Simulation summary

## Cu4SrCS (P-6m2)
SCAN results
remark: doubtful: it includes the strain energy of another functional's geometry
formation energy from the elements: 0.4 eV per atom

## KZnCdBO3Cl2 (R3), under an applied pressure of 0.5 GPa
hybrid DFT (HSE06) results
a-axis lattice constant: 5.087 Å
c-axis length: 27.14 Å
density: 2.840 g/cm^3
average nearest-neighbor distance: 1.947 Å
average distance from the K site to its 6 nearest neighbors: 3.221 Å

## Hg3GeO4 (P1), (100) biaxial strain, ε_∥ = +1.5%, ε_⊥ = 0
rev-vdW-DF2 results
remark: doubtful
m_h* (harmonic average over directions): 1.189 m0

## CsInSe3 (Cc)
hybrid DFT (HSE06) results
mean atomic volume: 38 Å3/atom

## Zr6In2N (P4/mmm), +0.5% uniaxial strain along [110]
PET-OMat-S (machine-learned potential) results
mean atomic volume: 20 Å3/atom

## HfNbSeTe3 (Pm)
r2SCAN+rVV10 results
K_0: 32 GPa

## Ta3Pd2 (I4/mmm), (100) in-plane biaxial strain of -1.5%
DFT (PBEsol) results
mean atomic volume: 16 Å3/atom

## ordered W0.75Mo0.25O3 (Pmm2), (010) in-plane biaxial strain of -0.5%
SevenNet-l3i5 (machine-learned potential) results
strain energy per atom: 0.516 meV per atom
mean biaxial stress (tension positive): -1.157 GPa

## PbGeSeO6 (P312)
N12 results
formation energy from the elements: -1.1 eV per atom

## monoclinic Ga2Se3, +1% [010] uniaxial strain
hybrid DFT (HSE06) results
calculated direct gap E_g,dir: 2.127 eV
strain energy per atom: 0.252 meV per atom
stress along the uniaxial loading direction (positive for tension): 0.425 GPa
measured: unstrained Ga2Se3 (β, Cc): band gap 1.98 eV (300 K, electrical)

## C20H16Br4FeS8Se8 (P-1), -0.5% [010] uniaxial strain
rVV10 results
net magnetization: 0.1 μ_B/atom

## VNi5Cu2 (I4/mmm), (001) biaxial strain, ε_∥ = +2.4%, ε_⊥ = 0
DFT (r2SCAN) results
mean density of states in a window of roughly ±0.2 eV centred on E_F: 0.690 states/eV per atom
strain energy per atom: 16.25 meV per atom
mean biaxial stress (tension positive): 9.544 GPa

## SrNiSb2O6 (R3)
hybrid DFT (HSE06) results
net magnetization: 0.2 μ_B/atom

## IrCo5Ni4 (P3m1), under an applied pressure of 5 GPa
DFT (PBEsol) results
volume change: -1.929 %

## chalcopyrite AgAlSe2 (I-42d)
hybrid DFT (HSE06) results
a-axis lattice constant: 6.007 Å
c-axis length: 10.97 Å
density: 4.914 g/cm^3
average nearest-neighbor distance: 2.466 Å
minimum first-shell distance around Se: 2.397 Å
longest Se bond length in the first coordination shell: 2.673 Å
measured: a = 5.968, c = 10.77 Å (chalcopyrite, 298 K), density 5.07 g/cm³ (chalcopyrite, X-ray)

## Ti2Sn (P63/mmc), -1.5% uniaxial strain along [11-20]
r2SCAN+rVV10 results
mean atomic volume: 18 Å3/atom
measured: unstrained Ti2Sn (P63/mmc): volume 17.81 Å³/atom (diffraction)

## ScAl5As5Se (P1)
hybrid DFT (HSE06) results
mean atomic volume: 19 Å3/atom

## ReSnTeS2Se (Cm), +3% biaxial strain in the (010) plane
DFT (r2SCAN) results
a-axis lattice constant: 12.86 Å
lattice parameter b: 7.009 Å
c-axis length: 9.409 Å
density: 6.096 g/cm^3
average nearest-neighbor distance: 2.489 Å
minimum first-shell distance around S: 2.334 Å

## CaZrSeO6 (P312)
hybrid DFT (HSE06) results
mean atomic volume: 13 Å3/atom

## fcc Fe (Fm-3m), -1.5% [110] uniaxial strain
hybrid DFT (HSE06) results
net magnetization: 3.0 μ_B/atom
measured: Fe (fcc, Fm-3m): saturation moment per atom 2.5 μB (film, metastable fcc, epitaxial, high-spin, lattice constant 3.65 A)

## chalcopyrite MgSiN2 (I-42d), (001) in-plane biaxial strain of +2.4%
DFT (PBEsol) results
electron band mass: 0.43 m0

## RhAg3Cu4 (I4/mmm)
DFT (r2SCAN) results
mean density of states in a window of roughly ±0.2 eV centred on E_F: 0.311 states/eV per atom
Hill-averaged shear modulus G_H: 29.28 GPa
Hill-averaged Young's modulus: 82.19 GPa
elastic tensor component C11: 217.3 GPa
elastic tensor component C12: 72.43 GPa
elastic tensor component C13: 141.9 GPa

## MgRh4Ga3 (R-3m), at 8 GPa
SevenNet-0 (machine-learned potential) results
mean atomic volume: 14 Å3/atom

## RuNi4Al5 (P4/mmm)
DFT (r2SCAN) results
mean atomic volume: 12 Å3/atom

## CaYAg2Sn2 (P-3m1)
r2SCAN+D3(BJ) results
mean atomic volume: 24 Å3/atom

## CoPt3 (I4/mmm)
EAM (force field) results
Hill-averaged shear modulus G_H: 79.28 GPa
Hill-averaged Young's modulus: 217.7 GPa
elastic tensor component C11: 357.4 GPa
elastic tensor component C12: 250.1 GPa
elastic tensor component C13: 250.3 GPa
elastic tensor component C33: 355.6 GPa

## MgCd2ZnTe4 (P-42m)
DFT (r2SCAN) results
min. optical phonon freq. at Γ (imag. as negative): 40.44 cm^-1

## ZrCrAl6 (P4/mmm)
DFT (PBEsol) results
min. optical phonon freq. at Γ (imag. as negative): 150.8 cm^-1

## Sn4GeSi3 (Cm), +0.8% biaxial strain in the (001) plane
DFT (r2SCAN) results
a-axis lattice constant: 14.26 Å
lattice parameter b: 4.293 Å
c-axis length: 7.371 Å
density: 4.724 g/cm^3
average nearest-neighbor distance: 2.509 Å
minimum first-shell distance around Si: 2.368 Å

## Ba3Mo2O9 (R-3m)
vdW-DF-cx results
elastic tensor component C33: 176.0 GPa
elastic tensor component C44: 53.32 GPa
polycrystalline Poisson's ratio ν (Hill average): 0.260
longitudinal wave speed c_L in a polycrystal: 5.533 km s⁻¹
polycrystalline shear wave velocity: 3.152 km s⁻¹
Θ_D (elastic): 434.2 K

## Ca2ZrSnO6 (Pmm2)
HISS results
remark: doubtful
m_h* (harmonic average over directions): 1.470 m0

## Au5Ni4 (C2/m), FM ordering
DFT (r2SCAN) results
remark: doubtful
net magnetization: 0.2 μ_B/atom